Simulation summary

Crystal & Space group & System & Theory & Remark & Computed smallest direct gap [eV] & experiment \\
\hline
MgZn4O5 & Immm & - & HSE06 & - & 3.089 & Zn0.8Mg0.2O (alloy, Fm-3m): smallest direct gap = 4.73 eV (film, abstract says band gap) \\
CaNb2O6 & P4/mmm & - & HSE06 & - & 3.573 & - \\
C2H9N5S7 & P-1 & - & HLE17 & - & 0.979 & - \\
Ag2Se3Si & Cc & - & LDA & - & 0.307 & - \\
AlNaSe4Si & I-4 & using the AgAlSiSe4 cell parameters & PBEsol & - & 2.640 & - \\
TlSe-type GaInSe2 & - & uniaxial strain ε = +0.8% along [110] & r2SCAN & doubtful: the gap is so narrow that the bands may be crossed or inverted & 0.087 & - \\
Mg2O6PSb & Cmcm & - & HSE06 & - & 4.595 & - \\
C10H3Br2Cl2IN2 & P1 & at 1 GPa & HSE06+D3 & - & 4.100 & - \\